Computed values

CaGdCo₄As₄ (#123) was studied in r2SCAN meta-GGA, where its volume per atom equals 16.0 Å³ per atom. ZnGa2GeAs4 (I-42m) was studied in r2SCAN meta-GGA, where its volume per atom equals 22.6 Å³ per atom. ScTa₂S₆ (#12) was studied in r2SCAN+rVV10, where its volume per atom equals 20.6 Å³ per atom. magnesium potassium phosphate (#173) was studied in DFT (PBEsol), where its volume per atom equals 14.9 Å³ per atom. BeTaNF4 (P4/nmm) was studied in r2SCANh, where its volume per atom equals 12.3 Å³ per atom. In the lab, CuNbO3 (C2/m) shows a volume of 13.54 Å³/atom (diffraction). Within HSE06 hybrid DFT, CuNbO₃ (#167) is found to have a volume per atom of 11.0 Å³ per atom. Within r2SCAN meta-GGA, NdCoSb₂ (#129) is found to have a volume per atom of 23.7 Å³ per atom. Within r2SCAN meta-GGA, MgSiTeO₆ (#102) is found to have a volume per atom of 9.7 Å³ per atom. Ni2Be3Ge (P-3m1) was studied in r2SCAN meta-GGA, where its volume per atom equals 9.8 Å³ per atom. LiC₅ (#65) was studied in r2SCAN meta-GGA, where its volume per atom equals 8.3 Å³ per atom. Experiment gives SiO2 (P41212) a volume of 14.11 Å³/atom (10 K, diffraction). Within r2SCAN meta-GGA, alpha-cristobalite SiO2 (P41212) is found to have a volume per atom of 14.3 Å³ per atom. Ca₃La₄Si₄S₅ (#166) was studied in r2SCAN meta-GGA, where its volume per atom equals 23.3 Å³ per atom. W₄MoReO₁₆F₂ (#12) was studied in r2SCAN meta-GGA, where its volume per atom equals 13.8 Å³ per atom. Within r2SCANh, In₂Ti₂O₇ (#227) is found to have a volume per atom of 11.1 Å³ per atom. GeNb2N4 (P41212) was studied in r2SCAN meta-GGA, where its volume per atom equals 11.4 Å³ per atom. Within r2SCAN+rVV10, Tm3S4 (Cmmm) is found to have a volume per atom of 22.3 Å³ per atom. Within r2SCAN+U, copper(II) tantalate (#12) is found to have a volume per atom of 11.8 Å³ per atom. Within HSE06 hybrid DFT, Rb₂Hf₃O₆(O₂) (#11) is found to have a volume per atom of 15.6 Å³ per atom. Within r2SCAN meta-GGA, Ca₇MgPd (#216) is found to have a volume per atom of 37.8 Å³ per atom. Ba₃BN₃ (#51) was studied in r2SCAN meta-GGA, where its volume per atom equals 21.1 Å³ per atom. Within r2SCAN meta-GGA, RbCo₂Sb₂ (#139) is found to have a volume per atom of 25.8 Å³ per atom. CoMn₅S₄ (#6) was studied in r2SCAN meta-GGA, where its volume per atom equals 16.8 Å³ per atom. When FeSe (P4/nmm) is measured, the volume is 19.68 Å³/atom (293 K, diffraction). iron monoselenide (#119) was studied in r2SCANh, where its volume per atom equals 23.2 Å³ per atom. In the lab, KAuS (Cmcm) shows a volume of 26.89 Å³/atom (diffraction). KAuS (#37) was studied in HSEsol, where its volume per atom equals 28.0 Å³ per atom.